| Formula | Symmetry | System | experiment | Method | Result |
|---|---|---|---|---|---|
| La2NiO6V | #14 | - | - | r2SCAN+U | formation energy -2.99 eV per atom |
| K2P2Pd | #63 | no spin | K2P2Pd (Cmcm): volume 26.05 Å³/atom (diffraction) | r²SCAN | volume 27.0 Å³ per atom |
| ScTaNi2Si2 | Pmn21 | - | - | r²SCAN | volume 13.8 Å³ per atom |
| NbS2V | #164 | - | - | PBE | bulk modulus 144 GPa |
| CrFeScSi2 | #67 | - | - | r²SCAN | volume 14.9 Å³ per atom |
| KLaGeS4 | P21 | - | - | PBE | volume 28.0 Å³ per atom |
| CsCd4As3 | P4/mmm | - | - | r2SCAN+rVV10 | calculated least direct gap 0.60 eV |
| NiPS | #14 | - | - | r²SCAN | formation energy -0.43 eV per atom |